First-principles data

[DFT (PBEsol)] LiSc3O3N [Pm-3m], wavelength: 633, thickness: 10: CIE a* = 40, color coordinate b* = 32, C* value in CIELAB colour space = 52, planar-surface αs = 50 %, T_vis (daylight, 10 nm thick film) = 91 %, width of the spectral range with hyperbolic behavior = 0.00 eV
[r2SCAN+U] Tl5V3O12 [C2/c]: bulk modulus = 65 GPa
[phonons alone in r2SCAN, at 300 K] Ti₃BeB₅ [R32], spin-orbit: if heavy: ρph(300 K) = 6.76 μΩ-cm, electronic mean free path ℓ at T = 300 K from r²SCAN, with any spin–orbit coupling correction included = 18.8 nm
[HSE06 hybrid DFT] Hg₅CdS₆ [Cm]: calculated band gap = 0.63 eV
[HSE06 hybrid DFT] OsO2 [P42/mnm]: maximum magnetic moment on an individual atom = 0.88 Bohr magnetons, saturation magnetisation μ_0M_s = 0.00 T
[r2SCAN+rVV10] HgWS₂ [P3̄m1]: ΔHf = -0.67 eV atom⁻¹
[HSE06 hybrid DFT] TcGa₂Sn [P2₁/c]: calculated band gap = 0.79 eV
[r2SCAN+rVV10] K₃NaMg₂Si₂O₈ [C2]: ΔHf = -2.69 eV atom⁻¹
[an independent-particle absorption spectrum (r2SCAN, shifted to HSE06's gap)] In₂GaSiS₃ [P3̄m1]: calculated optical absorption edge minus bandgap = 0.06 eV, birefringence at a wavelength of 589 nm = 0.191, n at 589 nm = 2.91
[r2SCAN+rVV10] (100) CuPS surface [Pnma]: γ_surf = 0.65 J/m2
[r2SCAN meta-GGA] WMoC2 [P-6m2]: bulk modulus = 384 GPa; vs experimental value: Mo0.5W0.5C (alloy, P-6m2): bulk modulus 399.9 GPa (in situ high-pressure XRD)
[r2SCAN meta-GGA] V₄P₇ [P4̄2m] (remark: the magnetic order is undecided): maximum magnetic moment on an individual atom = 0.33 Bohr magnetons, saturation magnetisation μ_0M_s = 0.00 T, magnitude of the spin polarization at the Fermi level = 0.00 %, magnetic energy difference ΔE = E_other − EFM (lowest-energy other order) = -3.8 meV per magnetic atom
[r2SCAN+U] FeO [Ama2]: calculated min. direct gap = 1.42 eV
[r2SCAN meta-GGA] Fe₂CrW₂N₅ [R3m]: cell volume per atom = 9.7 Å3/atom
[r2SCAN meta-GGA] Tl₂Ru₂O₇ pyrochlore: ΔHf = -1.04 eV atom⁻¹
[r2SCAN, for the best-conducting or the mean polarisation] Bi₂In₂Ga₃SnO₁₁ [P3m1]: photon energy at which the imaginary part of the interband dielectric function reaches 1 (highest-conductivity polarization or polarization average) = 0.47 eV, ħω_p of the lowest plasmon (most conductive polarisation or polarisation average) = 1.64 eV
[HSE06 with independent particles] MgPdO₃ [C2/m]: HSE06 Abbe number = 11.8, ion-clamped IPA dielectric constant computed on HSE06 bands = 5.47, absorption coefficient α at λ = 193 nm from the HSE06 band structure = 135.08 per μm
[r2SCAN meta-GGA] ScCuGa₄ [I4/mmm]: electrical resistivity of a square nanowire 8 nm wide at 300 K (r2SCAN) = 25.4 μΩ-cm
[r2SCAN+rVV10] (112̄2) Ω-U₂Mo surface: work function = 3.69 eV
[r2SCAN meta-GGA] RbBaYWO₆ [P4₂/mmc]: lattice thermal conductivity along the a axis at 300 K from the Boltzmann transport equation with r2SCAN = 4.09 W m-1 K-1, component of the lattice thermal conductivity tensor along b at 300 K (DFT-r2SCAN, BTE) = 4.09 W m-1 K-1, lattice thermal conductivity κL in the c direction at 300 K from the phonon BTE with the r2SCAN functional = 4.13 W m-1 K-1, MFP below which phonons contribute 50% of κ_lat at 300 K (r²SCAN, BTE) = 13.0 nm, isotopically pure average lattice thermal conductivity at 300 K (r2SCAN, BTE) = 4.13 W m-1 K-1, relative weight of four-phonon processes in the scattering of heat-conducting phonons at 300 K (r2SCAN Boltzmann transport) = 11.7 %
[r2SCAN meta-GGA] Nd2BiO [P4/nmm]: electron-phonon resistivity at 300 K along the direction of highest conductivity = 32.53 μΩ-cm, resistivity anisotropy ρ_max/ρ_min = 13.85, phonon contribution to the resistivity at 77 K (Ziman formula, r2SCAN meta-GGA) = 8.76 μΩ-cm, temperature coefficient of the phonon-limited resistivity at 300 K in r2SCAN = 0.361 % per K, Drude relaxation time at 300 K (r2SCAN) = 8.8 fs, ħω_p (r²SCAN) = 3.44 eV
[HSE06, of the electrons alone, at long wavelengths] CaCuTiNbO6 [R3]: double refraction = 0.122, n = 2.287
[DFT (PBEsol)] BeSnP₂ [I4̄2d], temperature: 300: largest principal value of the PBEsol BTE lattice thermal conductivity tensor at 300 K = 32.03 W m-1 K-1, PBEsol-BTE mean phonon thermal conductivity at 300 K neglecting phonon-isotope scattering = 35.52 W m-1 K-1, 4ph share of the total scattering rate of heat-carrying phonons in a PBEsol phonon BTE calculation at 300 K = 7.3 %, MFP above which phonons contribute half of κL at 300 K from the Boltzmann transport equation with PBEsol = 427.0 nm, phonon thermal conductivity in the a direction at 300 K from the BTE with PBEsol force constants = 32.03 W m-1 K-1, BTE-calculated LTC parallel to the b axis at 300 K using the PBEsol functional = 32.03 W m-1 K-1
[HSE06 hybrid DFT] LiB6C [Amm2]: calculated band gap = 2.05 eV
[r2SCAN+rVV10] InGe2O6 [P-31m]: crystal density = 6.19 g/cm3, energy above the lowest-energy combination of other phases = 116 meV/atom, cohesive energy = 4.76 eV atom⁻¹
[SCAN] layered perovskite Sr₂VO₄: calculated band gap = 0.00 eV; vs experimental value: Sr2VO4 (I4/mmm): band gap 0.2 eV (film, optical conductivity)
[r2SCAN meta-GGA] CuBe₂AlS₄ [I4̄], temperature: 300: lattice thermal conductivity κL in the c direction at 300 K from the phonon BTE with the r2SCAN functional = 15.43 W m-1 K-1
[r2SCAN meta-GGA] CaB₂C₁₄ [Cmmm]: calculated band gap = 0.00 eV
[r2SCAN, Reuss's bound at 300 K] ZrW₂N₄ [Pbcn]: bulk modulus in the Reuss approximation at T = 300 K from the r2SCAN meta-GGA = 269.0 GPa
[HSE06, of the electrons alone, at long wavelengths] BeS₂ [P4̄2₁m]: double refraction = 0.353, n = 1.947
[r2SCAN meta-GGA] Na₄C₄As [P3̄m1]: magnetization M = 0.00 μ_B/atom
[r2SCAN+U] ZnNiPt₂O₄ [F222]: cell volume per atom = 12.1 Å3/atom